Q: What does HSE06 hybrid DFT give for AuGaTe2 (I-42d) (remark: doubtful: the gap is so narrow that the bands may be inverted)?
A: The hole conductivity effective mass (directional harmonic mean) is 0.052 m_0.

Q: What does DFT (PBEsol) give for PtCo3Al4 (P4/mmm) (uniaxial [110] strain of -0.75%)?
A: The D(E) averaged from about 0.2 eV below to about 0.2 eV above EF is 0.323 states/eV per atom, the elastic strain energy is 0.523 meV/atom and the uniaxial stress (+ tensile, − compressive) is -1.959 GPa.

Q: What does r2SCAN meta-GGA give for Sc5Hf3N8 (R-3m)?
A: The V/N is 11.4 Å3/atom.

Task: estimate the MS2 result for GaAl5P5As (P3m1) (-1.2% equibiaxial strain in (0001)).
Answer: hole conductivity effective mass (directional harmonic mean) 0.414 m_0

Task: estimate the PET-MAD-S 1.6 (machine-learned potential) result for Sc6Bi4SeS (C2) (remark: without LO-TO splitting).
Answer: maximum zone-center phonon frequency (no LO-TO splitting) 238 cm⁻¹

Q: What does DFT-LDA give for WOCl2 (C2/m)?
A: The D(E) averaged from about 0.4 eV below to about 0.4 eV above EF is 0.258 states/eV per atom.

Q: What does vdW-DF give for Zn8Si (I4/mmm)?
A: The calculated energy band gap is 0.00 eV.

Q: What does rVV10 give for TiSnTaSe6 (P3m1)?
A: The D(E) averaged from about 0.2 eV below to about 0.2 eV above EF is 0.380 states/eV per atom.

Q: What does SG4 give for Li3AuS2 (R32)?
A: The V/N is 21.7 Å3/atom.
In the lab, Li3AuS2 (Ibam) shows a volume of 17.04 Å³/atom (153 K, diffraction).

Task: estimate the r2SCAN meta-GGA result for Mg2GeSn3O6 (Cm) (on the lattice of Mg2CdSn3O6).
Answer: conduction-band effective mass 0.70 m_0

Task: estimate the DFT (PBEsol) result for Mn2Cl2BrI (Cm) (spins up-up-down).
Answer: magnetic moment per atom 0.56 μB/atom

Q: What does r2SCAN meta-GGA give for Gd4BiSbN4 (P4/mmm) (lattice parameters set to Gd4BiSbO4 values)?
A: The elastic constant C44 is 17.39 GPa and the maximum atom-resolved spin moment is 6.842 μ_B.

Q: What does DFT (PBEsol) give for PtZn2Ge (P6_3/mmc)?
A: The V/N is 15.7 Å3/atom.

Task: estimate the PET-OMat-S (machine-learned potential) result for Mn4FePtNi4 (P4mm) (remark: doubtful: it relaxed to a cell whose proportions differ from the given one's by over 8%).
Answer: bulk elastic modulus 152 GPa

Task: estimate the HISS result for C2H7N3O2 (P-1) (at 2 GPa).
Answer: conduction-band effective mass 2.73 m_0

Q: What does SCAN give for ZnMoN2 (P6_3mc)?
A: The V/N is 10.5 Å3/atom.